wurtzite CuCl (P63mc); GW (G0W0 from LDA); theoretical minimum direct band gap 1.543 eV [experimental value: CuCl (F-43m): band gap 3.4 eV (direct)]
In2TeSe (R3m), under 4 GPa pressure; r2SCAN+D3(BJ); theoretical minimum direct band gap 0.647 eV
BAlSb2 (P-4m2); revPBE+D3(BJ) (remark: doubtful: the gap is so narrow that the bands may be crossed or inverted); theoretical minimum direct band gap 0.141 eV
rubidium telluride (Rb2Te) (Fm-3m); HSE06 hybrid DFT; theoretical minimum direct band gap 3.151 eV
Al3P2As (P3m1), (0001)-plane biaxial strain: -2.4%; HSE06@PBE; theoretical minimum direct band gap 3.139 eV
BiSb3Se3Te3 (R3m), uniaxial [100] strain of +1.6%, laterally clamped; B3LYP; theoretical minimum direct band gap 0.930 eV
GaBNP (Pmn21); DFT (PBEsol); theoretical minimum direct band gap 1.534 eV
scandium niobate (ScNbO4) (P-4m2), lattice fixed to that of YNbO4; GW (G0W0 from PBE); theoretical minimum direct band gap 3.104 eV [experimental value: unstrained ScNbO4 (monoclinic wolframite-type, P2/c): band gap 4.8 eV (powder, UV-vis diffuse reflectance)]
orthorhombic perovskite BTO, under 3 GPa pressure; GW (G0W0 from LDA); theoretical minimum direct band gap 4.316 eV [experimental value: BaTiO3 (tetragonal, P4mm) at ambient pressure: smallest direct gap 3.13 eV (single crystal, 298 K, from k^2 extrapolation, optical absorption edge)]
Sn3Si5 (C2/c); DFT (PBE); theoretical minimum direct band gap 0.566 eV
In3AlGaAs5 (Cm), [010] axis strained uniaxially by +1%; HSE06@PBE; theoretical minimum direct band gap 0.812 eV
lithium metathioborate (LiBS2) (R3m); HSE06@PBE; theoretical minimum direct band gap 2.178 eV
GeSiS4 (I-4), [110] axis strained uniaxially by +1.2%; DFT (PBE); theoretical minimum direct band gap 2.509 eV
wurtzite indium phosphide, (0001)-plane biaxial strain: -1%; DFT (PBE); theoretical minimum direct band gap 0.768 eV [experimental value: InP (P63mc): band gap 1.42 eV (nanostructure, 300 K, photoluminescence)]
monoclinic HfO2 (P21/c); r2SCAN meta-GGA; theoretical minimum direct band gap 4.370 eV [experimental value: smallest direct gap 5.61 eV (monoclinic, powder, 300 K, diffuse reflectance)]
KLiTa2O6 (Pmm2); DFT (PBE); theoretical minimum direct band gap 2.332 eV
GeCSi2O8 (C2); DFT (PBE); theoretical minimum direct band gap 4.509 eV
Ge5SiN8 (F-43m), (001)-plane biaxial strain: -3%; PBE+D2; theoretical minimum direct band gap 1.717 eV
InAlBN3 (P3m1); DFT (PBE); theoretical minimum direct band gap 0.209 eV
SnSSe (R3m); revPBE; theoretical minimum direct band gap 0.787 eV
In2AlN3 (C2/c); DFT (PBE); theoretical minimum direct band gap 1.250 eV
actinium iodide (AcI3) (P63/m); HSE06 hybrid DFT; theoretical minimum direct band gap 3.748 eV
W2S3Se (P-6m2), P-6m2 configuration, 20% heteroatomic pairs; DFT-LDA; theoretical minimum direct band gap 1.125 eV
LiF (Fm-3m), +1% uniaxial strain along [001], other dimensions held; HSE06@PBE; theoretical minimum direct band gap 10.93 eV [experimental value: unstrained LiF (Fm-3m): band gap 13.6 eV (direct)]
CdI2, sheet; HSE06 hybrid DFT; theoretical minimum direct band gap 3.632 eV
GaAlSb2 (P-4m2); HSE06@PBE; theoretical minimum direct band gap 0.928 eV
zinc selenide (ZnSe); GW (G0W0 from PBEsol); theoretical minimum direct band gap 2.319 eV [experimental value: band gap 2.6 eV (cubic)]
NaZnHBr2 (Pmmm); DFT (PBE); theoretical minimum direct band gap 2.362 eV
InAlPSb (Pmm2), (010)-plane biaxial strain: -0.75%; GW (G0W0 from PBE); theoretical minimum direct band gap 0.683 eV
4H-zinc sulphide (P63mc), (0001)-plane biaxial strain: -4.5%; GW (G0W0 from PBE); theoretical minimum direct band gap 3.065 eV [experimental value: unstrained ZnS (4H, P63mc): band gap 3.85 eV]
cubic lead(II) fluoride, (111) plane strained biaxially by +3%, remaining dimensions unchanged; LAK; theoretical minimum direct band gap 5.138 eV [experimental value: unstrained PbF2 (CaF2 type, Fm-3m): band gap 5.0 eV (approximate)]
Al2AsP (R3m), (11-20)-plane biaxial strain: +1.5%; PBE0; theoretical minimum direct band gap 3.533 eV